First-principles data

Au2HPS4 (space group P1, No. 1) (biaxially strained by +3% in the (001) plane, cell otherwise fixed) was studied in HSE06, where its theoretical minimum direct band gap equals 3.357 eV.

Within TM, B11 TiAu is found to have a cell volume per atom of 16.6 Å³/atom. In experiments on TiAu (Pm-3m), the volume is 17.23 Å³/atom (diffraction).

In3AlP4 (space group R3m) (+2.25% shear strain between [11-20] and [0001]) was studied in HSE06, where its theoretical minimum direct band gap equals 1.885 eV. As measured, In3AlP4 (alloy, P63mc) has a band gap of 2.05 eV (nanostructure, 300 K, cathodoluminescence).

Within PBEsol, BaMgF4 (space group Cmc2_1, No. 36) is found to have a ΔE_f of -3.72 eV/atom.

Pt2CoIn (space group P4/mmm, No. 123) (at the lattice parameters of Pt2AuIn) was studied in HSE06, where its theoretical energy gap equals 0.00 eV.

Hf3N (space group R-3c) was studied in PBEsol, where its electronic DOS in a window of about ±0.2 eV centered on the Fermi energy equals 0.699 states/eV per atom, its G_VRH equals 86.06 GPa, its Hill Young's modulus E_H equals 218.9 GPa, its single-crystal elastic constant C11 equals 269.6 GPa, its single-crystal elastic constant C12 equals 105.7 GPa and its single-crystal elastic constant C13 equals 105.9 GPa.

Within LDA, TiNH (space group F-43m, No. 216) is found to have a theoretical energy gap of 0.23 eV.

Within r2SCAN+rVV10, CaIrGaMg (space group R3m) (remark: doubtful: it includes the strain energy of another functional's geometry) is found to have a ΔE_f of -0.40 eV/atom.